Computed values

trigonal MgLaNi2Ga2 (P-3m1), +2.4% equibiaxial strain in (0001), other strain components zero / vdW-DF3-opt2 / electronic DOS in a window of about ±0.2 eV centered on the Fermi energy 0.659 states/eV per atom / strain energy 13.76 meV per atom / avg. in-plane stress (+ = tension) 4.971 GPa
orthorhombic BaNiO2 (Cmcm) / AK13 (remark: doubtful) / orientationally averaged effective hole mass (harmonic average) 1.622 m_e
tetragonal Ca2MgNi4Al3 (P-4m2) / GGA-PBEsol / average volume per atom 17.0 Å3/atom
trigonal Ag2PdSn (P3m1) / DFT-LDA / formation energy -0.01 eV per atom
β-AgGaO2, under biaxial strain of +0.5% in the (100) plane / r²SCAN / average volume per atom 13.7 Å3/atom; vs lab value: unstrained AgGaO2 (Pna21): volume 13.59 Å³/atom (293 K, diffraction)
Mg5Ag6In (Immm) / MS0 (remark: doubtful: it includes the strain energy of another functional's geometry) / formation energy -0.30 eV per atom
tetragonal KSrAs (P4/nmm) / AM05 / formation energy -0.83 eV per atom
GdAg2In (Fm-3m) / WC / net spin moment 1.78 μB per atom